First-principles data

r2SCAN run on tetragonal CoCl₂ (cobalt dichloride) [I4̄2d, #122] (remark: not the ground state) finished: largest on-site spin moment = 2.594 Bohr magnetons; vs experimental value: CoCl2 (R-3m): ordered moment 3 μB (for Co, neutron diffraction)